With r2SCAN, we obtain for orthorhombic SnSrZr$_2$O$_6$ in Cmmm a volume of 14 A^3/atom.

With PET-OMat-S (machine-learned potential), we obtain for InGa3Al2P6 in P-4m2 (-2% biaxial strain in the (110) plane) a volume of 21 A^3/atom.

Calculations on tetragonal elemental iron in I4/mmm with MEAM (force field) yield a volume of 12 A^3/atom. Experiment gives Fe (Im-3m) a volume of 11.73 Å³/atom (diffraction).

Calculations on hexagonal boron monophosphide in P6$_3$/mmc with rVV10 yield a volume of 17 A^3/atom. When BP (F-43m) is measured, the volume is 11.77 Å³/atom (diffraction).

With PBE, we obtain for tetragonal NaBaIn$_2$GaP$_4$ in P-42m a volume of 29 A^3/atom.

With MACE-MPA-0 (machine-learned potential), we obtain for sillimanite (Al$_2$SiO$_5$) (+1.6% biaxial strain in the (100) plane) a volume of 11 A^3/atom. In the lab, unstrained Al2SiO5 (Pnma) shows a volume of 10.35 Å³/atom (diffraction).

Calculations on hexagonal Ag$_4$In in P-6m2 (+2.4% biaxial strain in the (0001) plane) with SevenNet-l3i5 (machine-learned potential) yield a volume of 20 A^3/atom.

With PBE, we obtain for KNi2Se2 in I4/mmm a volume of 21 A^3/atom. In the lab, it shows a volume of 20.49 Å³/atom (diffraction).